| Formula | Symmetry | Theory | Result | observed |
|---|---|---|---|---|
| Sc2ZrP2 | P-3m1, no. 164 | rev-vdW-DF2 | net magnetization 0.00 μ_B/atom | - |
| ZnBe4O5 | P21, no. 4 | r²SCAN | mass density 3.93 g/cm3; energy above the lowest-energy combination of other phases 36 meV/atom; cohesive energy E_c 5.76 eV/atom | - |
| iron monosulfide (FeS) | P42/mnm, no. 136 | r²SCAN | atomic volume 18.8 Å^3/atom | FeS (P-62c): volume = 15.10 Å³/atom (diffraction) |
| B6Bi | P-3m1 | the learned potential PET-MAD, at its own relaxed structure and not DFT's | equilibrium volume predicted by a machine-learned interatomic potential 12.51 Å^3/atom; formation energy from a machine learning potential at its own optimized geometries 0.172 eV/atom; machine-learned force field energy above the hull of competing phases at MLFF-optimised geometries 172 meV/atom | - |
| FeSbOF6 | Cc, no. 9 | r2SCAN+U | theoretical smallest valence-to-conduction band separation at the same k-point 3.25 eV | - |
| (C4H6O2)(Br2) | C2/m, no. 12 | r2SCAN+D4 | net magnetization 0.00 μ_B/atom | - |
| CoNi7 | P4/mmm, no. 123 | GGA-PBE | E_form 0.00 eV/atom | - |
| Li2MgGeO4 | Pmn21 | r2SCANh | net magnetization 0.00 μ_B/atom | - |
| CrMoCl6 | R3, no. 146 | r2SCAN+U | E_form -1.30 eV/atom | - |
| RbBeVS4 | I-4 | r²SCAN | E_form -1.17 eV/atom | - |
| rubidium hexaiodotellurate(IV) (Rb2TeI6) | Fm-3m, no. 225 | HSE | theoretical smallest valence-to-conduction band separation at the same k-point 2.09 eV | - |
| Mn2NiZnAs2 | C2, no. 5 | r²SCAN | E_form -0.23 eV/atom | - |
| aluminium orthophosphate (AlPO4) | Cc, no. 9 | r²SCAN | mass density 2.17 g/cm3; energy above the lowest-energy combination of other phases 8 meV/atom; cohesive energy E_c 5.91 eV/atom | AlPO4 (berlinite, P3121): density = 2.62 g/cm³ (calculated from X-ray cell) |
| calcium zirconium hexafluoride (CaZrF6) | Ia-3, no. 206 | r2SCAN0 | theoretical smallest valence-to-conduction band separation at the same k-point 10.55 eV; mass density 3.68 g/cm3; energy above the lowest-energy combination of other phases 73 meV/atom | - |
| magnesium telluride (MgTe) | Pm-3n, no. 223 | HSEsol | theoretical smallest valence-to-conduction band separation at the same k-point 2.99 eV; mass density 3.07 g/cm3 | MgTe (F-43m): band gap = 3.6 eV; MgTe (β, wurtzite, P63mc): density = 3.81 g/cm³ |
| BaCu3O6H6Cl2 | P-3m1, no. 164 | the learned potential PET-MAD, at its own relaxed structure and not DFT's | equilibrium volume predicted by a machine-learned interatomic potential 13.49 Å^3/atom; formation energy from a machine learning potential at its own optimized geometries -1.148 eV/atom; machine-learned force field energy above the hull of competing phases at MLFF-optimised geometries 115 meV/atom | - |